Calculations on HfSi$_5$C$_6$ in P3m1 with DFT-PBE yield a computed band gap of 1.1 eV.
Calculations on HgZn7S6Se2 in Cm with SevenNet-l3i5+D3(BJ) (machine-learned potential) yield a polycrystalline shear modulus in the Voigt-Reuss-Hill approximation of 23.57 GPa and a Young's modulus E in the Hill approximation of 63.46 GPa.
Calculations on NiTi$_7$Si$_8$ in Pm (-1.5% biaxial strain in the (001) plane) with DFT-PBE yield a near-Fermi-level density of states (DOS, window half-width ≈ 0.4 eV) of 0.568 states/eV per atom, a total energy per atom referenced to zero strain of 4.671 meV/atom and a ⟨σ$_∥$⟩ (tension positive) of -3.796 GPa.
Calculations on a sheet of WTe$_2$ (-0.8% uniaxial strain in its plane, at right angles to a shortest lattice vector) with HSE06@PBE (remark: doubtful: the step to a band edge, which was taken from another method's bands, may not hold here) yield a CBM depth below vacuum of 3.1 eV.
With PET-MAD-S 1.6 (machine-learned potential), we obtain for V$_5$ZrCN$_5$ in P3m1 a bulk modulus of 274 GPa.
With PBEsol+D3(BJ), we obtain for InBNP in P$\bar{6}$m2 (at 1 GPa) a computed band gap of 0.5 eV.
Calculations on stannite SnZnCu$_2$Se$_4$ (-1.6% biaxial strain in the (110) plane) with MACE-MPA-0 (machine-learned potential) yield an average volume per atom of 23 Å³/atom. Measurements on unstrained SnZnCu2Se4 (I-42m) find a volume of 22.93 Å³/atom (diffraction).
Calculations on Al$_4$NiPtRu$_2$ in R$\bar{3}$m with DFT-PBEsol yield a near-Fermi-level density of states (DOS, window half-width ≈ 0.2 eV) of 0.377 states/eV per atom.
Calculations on TiZrCaSrO$_6$ in P4/n (-1.2% uniaxial strain along [110]) with rigid-ion Morse (force field) yield a total energy per atom referenced to zero strain of 1.337 meV/atom and a uniaxial stress (+ tensile, − compressive) of -2.846 GPa.
With DFT-PBEsol, we obtain for InSb in Pa$\bar{3}$ a crystal density of 6.290 g/cc, an avg. NN distance r$_{NN}$ of 2.825 Å, an a-axis length of 7.935 Å and a mean Sb-site bond distance (CN = 4) of 2.854 Å. Measurements on InSb (F-43m) find a density of 5.78 g/cm³ (300 K).
With DFT-r2SCAN, we obtain for MoTiN$_2$ in P4/mmm an average volume per atom of 10 Å³/atom.
With SevenNet-0 (machine-learned potential), we obtain for WNbTa$_4$CN$_5$ in Pm (+0.75% uniaxial strain along [010]) a total energy per atom referenced to zero strain of 0.670 meV/atom and a uniaxial stress (+ tensile, − compressive) of 2.504 GPa.